Simulation summary

Within PET-MAD-S 1.6+D3(BJ) (machine-learned potential), TiSSe [I212121] (+2% uniaxial strain along [010]) is found to have a V/N of 26.6 Å³/atom.
Experimentally, unstrained Ag (P63/mmc) has a volume of 18.04 Å³/atom (diffraction). Within mBEEF, 4H hexagonal metallic silver (uniaxial [0001] strain of -2%) is found to have a V/N of 17.4 Å³/atom.
Within hybrid DFT (HSE06), BaBiO6Rh [P-31c] is found to have a theoretical band gap Eg of 1.30 eV.
Within DFT (r2SCAN), NiO2Sb [C2221] (opposite spins on successive (100) layers) is found to have a V/N of 13.6 Å³/atom.
PdRb2SSe [Cm] was studied in PET-MAD-S 1.6 (machine-learned potential), where its V/N equals 27.9 Å³/atom.
Within DFT (PBEsol), ordered Ga0.4Al0.6P [Cm] is found to have a formation enthalpy of -0.50 eV per atom.
As measured, unstrained C5H3I2N (Fmm2) has a volume of 16.30 Å³/atom (148 K, diffraction). Within r2SCAN+D3(BJ), C5H3I2N [Fmm2] (uniaxial [100] strain of +1.5%) is found to have a V/N of 16.3 Å³/atom.
Within HSE03, Mo2Nb2TaW6 [Cm] is found to have a DOS within ~0.4 eV of EF of 0.383 states/eV per atom.
Within DFT (PBEsol), AlNaSe4Si [I-4] (constrained to the AgAlSiSe4 lattice) is found to have a me* of 0.52 mₑ.
Within DFT (PBEsol), Cu4MnS5 [I-4] ((001) plane strained biaxially by +2%) (remark: doubtful: the smearing may have much effect on the result) is found to have a net magnetization of 0.11 μ_B/atom.
Within EAM (force field), FeCoPtNi [P2/m] (+2% biaxial strain in the (100) plane) is found to have a V/N of 11.9 Å³/atom.
ordered LaTa0.5Nb0.5O4 [Pnc2] (at 12 GPa) was studied in DFT (PBEsol) (remark: doubtful), where its me* equals 2.42 mₑ.
Within DFT (PBEsol), Al2O6PbZr [R3] is found to have a theoretical minimum direct energy gap of 3.552 eV.
GePb4S4Se [R3m] was studied in DFT (r2SCAN), where its theoretical minimum direct energy gap equals 0.655 eV.
Within WC, Bi2Lu3P [P-3m1] is found to have a DOS within ~0.2 eV of EF of 0.226 states/eV per atom.
Within PET-OMat-S (machine-learned potential), Ga5IrNb [P4/mmm] is found to have a VRH shear modulus G of 39.82 GPa, an isotropic Young's modulus in the Voigt–Reuss–Hill (VRH) scheme of 107.4 GPa, a C11 of 172.6 GPa, a C12 of 82.72 GPa, a C13 of 90.72 GPa and a C33 of 193.9 GPa.